* B3 zinc(II) oxide: GW (G₀W₀@PBE) calculated smallest direct gap 2.069 eV [experiment: band gap = 3.27 eV (zinc blende)]
* KLaHf2O6 (space group Fm-3m): r²SCAN calculated smallest direct gap 3.222 eV
* alpha-sodium hydroxide (space group Cmcm), +3% biaxial strain parallel to (001): r²SCAN calculated smallest direct gap 3.433 eV
* monoclinic MgCdZn₂O₄ (magnesium cadmium zinc oxide) (space group Pm): r²SCAN calculated smallest direct gap 1.194 eV
* orthorhombic Al₃AsNP (space group Imm2): r²SCAN calculated smallest direct gap 0.868 eV
* rhombohedral Ag₂O₆SbTa (space group R3̄), strained +3.6% in shear between [11̄00] and [0001]: HSE06@PBE calculated smallest direct gap 3.422 eV
* hexagonal gallium(II) selenide (GaSe) (space group P6̄m2), +1.2% axial strain in the [112̄0] direction: HSE06@PBE calculated smallest direct gap 1.402 eV [experiment: unstrained GaSe (P-6m2): smallest direct gap = 2.13 eV (10 K, quoted from Cingolani 1988)]
* KScZr2O6 (space group Amm2): r²SCAN calculated smallest direct gap 4.228 eV